When Sr substituting for Ca in cubic perovskite CaSnO3 in Pm-3m (1 in 8) is calculated with DFT (PBE), the lattice parameter a is 4.069 angstrom, the mean dopant-site bond length (CN = 12) is 2.898 angstrom and the ΔV_atom/V_atom is 0.417 %.
We ran HSE06@PBE on PbLi2GeS4 in I-42m and found that its calculated largest E_g near the Fermi energy is 3.022 eV and its calculated energy gap between occupied and unoccupied states is 3.022 eV. In experiments on it, the band gap is 2.41 eV (tetragonal).
We ran DFT (PBE) on a neutral zirconium antisite on the titanium site (site 1 of 2) in Ti3ZrO8 in Cmmm (24-atom cell, from the pure elements) (remark: doubtful: it includes the strain energy of another functional's geometry) and found that its defect formation energy is -0.55 eV.
When SnZrSr2O6 in I4/m is calculated with PBE0@PBE, the calculated bandgap energy is 6.79 eV.
We ran DFT (PBEsol) on a neutral Si-on-Ge antisite in GeSi2N4 in I-42d (28-atom cell, from the pure elements) (remark: doubtful: it includes the strain energy of another functional's geometry) and found that its defect formation energy is -2.34 eV.
When MgZrO3 (magnesium zirconium trioxide) in R-3 is calculated with MACE-MPA-0 (machine-learned potential), the shear modulus (VRH average) is 68.79 GPa, the E_VRH is 177.2 GPa, the elastic stiffness constant C11 is 262.5 GPa, the elastic stiffness constant C12 is 116.9 GPa, the elastic stiffness constant C13 is 76.57 GPa and the elastic stiffness constant C33 is 208.4 GPa.
When GaAlS3 in R3c is calculated with DFT (PBEsol), the hole conductivity effective mass (directional harmonic mean) is 0.600 m₀, the shear modulus (VRH average) is 44.87 GPa, the E_VRH is 117.0 GPa, the elastic stiffness constant C11 is 170.8 GPa, the elastic stiffness constant C12 is 77.11 GPa and the elastic stiffness constant C13 is 56.46 GPa.
We ran r2SCAN meta-GGA on monoclinic yttrium orthoniobate and found that its ⟨ε_∞⟩ is 4.469 and its zero-frequency electronic refractive index (directional average) is 2.114.
We ran DFT (PBEsol) on a neutral zirconium self-interstitial in cubic BZO in Pm-3m (40-atom cell) and found that its largest displacement of a host atom is 0.518 angstrom.
When the (010) surface of TaVO4 in Cmmm (13.5 Å film) is calculated with DFT (PBE), the magnetic moment per atom is 0.33 Bohr magnetons per atom.
When M'-YTaO4 in P2/c is calculated with HSE06@PBE, the calculated bandgap energy is 5.94 eV. Experiment gives it a band gap of 5.1 eV (powder, absorption edge and luminescence excitation).
We ran r2SCAN+D3(BJ) on a chlorine-on-sulfur substitution (site 3 of 3) in Mo3WS3Se5 in P3m1 (1 in 9) and found that its lattice parameter a is 3.258 angstrom, its cell length c is 25.50 angstrom, its mean dopant-site bond length (CN = 3) is 2.540 angstrom and its ΔV_atom/V_atom is 0.342 %.
We ran DFT (PBE) on Ru2CaPbO6 in I-42m and found that its average volume per atom is 12.2 A^3/atom.
When 3C-aluminium nitride (110) (13.8 Å film) is calculated with HSE06@PBE, the calculated minimum vertical band gap is 4.183 eV. When AlN (F-43m) is measured, the smallest direct gap is 5.93 eV (film, spectroscopic ellipsometry).
When Ga2In2AsP3 in Pm is calculated with PBE+D3, the average volume per atom is 23.9 A^3/atom.
When Zn3MgO4 (010) in Amm2 (11.7 Å film) is calculated with DFT (PBEsol), the surface formation energy is 2.83 J m-2.
When TiHf2C3 (10-10) in P-3m1 (8.3 Å film) is calculated with r2SCAN meta-GGA, the work function Φ is 3.63 eV.
We ran RPBE on InAgCs2Br2Cl4 in I4/mmm and found that its CBM effective mass is 0.27 m₀.
We ran vdW-DF on a neutral selenium antisite on the tungsten site in WMoSe4 in P-3m1 (36-atom cell, from the pure elements) (remark: doubtful: it includes the strain energy of another functional's geometry) and found that its defect formation energy is 5.52 eV.
When a neutral Ga-on-Sb antisite (site 3 of 5) in InGa4Sb5 in Cm (30-atom cell, from the pure elements) is calculated with DFT (PBE), the defect formation energy is 0.98 eV.
We ran DFT (PBE) on Sn4Pt (001) in Ccce (6.5 Å film) and found that its density of states within about 0.2 eV of the Fermi energy is 0.522 states/eV per atom.
When the (010) surface of TiNbO4 in Cmmm (13.5 Å film) is calculated with DFT (PBE), the density of states within about 0.2 eV of the Fermi energy is 0.552 states/eV per atom.
We ran DFT (PBEsol) on Cd8ZnMgSe10 in Pm (remark: doubtful: it includes the strain energy of another functional's geometry) and found that its energy of mixing ΔE_mix (reference states: MgCd4Se5 and ZnCd4Se5, both in space group Cm) is -0.290 meV atom⁻¹.
We ran DFT-LDA on BiInIr (110) in F-43m (4.6 Å film) and found that its work function Φ is 4.56 eV.
When neutral oxygen at an interstitial site in ZnCdS2 in P-4m2 (32-atom cell) is calculated with DFT (PBEsol), the largest displacement of a host atom is 0.593 angstrom.
When CdPdHf4 (100) in C2/m (5.9 Å film) is calculated with DFT (PBE), the density of states within about 0.2 eV of the Fermi energy is 2.158 states/eV per atom.
We ran DFT (PBEsol) on an antimony-on-sulfur substitution (site 6 of 10) in a sheet of Nb2ZrHf2S10 (5% Sb) and found that its density of states within about 0.4 eV of the Fermi energy is 0.304 states/eV per atom.
When the (001) surface of RuCoGeSi in P21 (14.1 Å film) is calculated with DFT-LDA, the density of states within about 0.2 eV of the Fermi energy is 0.838 states/eV per atom, the DOS spin polarization near E_F is -13.04 % and the highest spin moment of any atom is 0.502 μ_B.
We ran r2SCAN meta-GGA on VTiSiGe in Pmm2 and found that its lattice parameter a is 2.899 angstrom, its unit-cell edge length b is 8.148 angstrom and its cell length c is 4.911 angstrom.
We ran DFT-LDA on the (110) surface of B2 RuAl in Pm-3m (8.4 Å film) and found that its surface formation energy is 2.61 J m-2.
When AlAg (11-20) in P-6m2 (7.3 Å film) is calculated with DFT (PBE) (remark: doubtful), the density of states within about 0.2 eV of the Fermi energy is 0.295 states/eV per atom.
When SnPb3Ge4Si4 in Cm is calculated with r2SCAN meta-GGA, the formation energy from the elements is 0.21 eV atom⁻¹.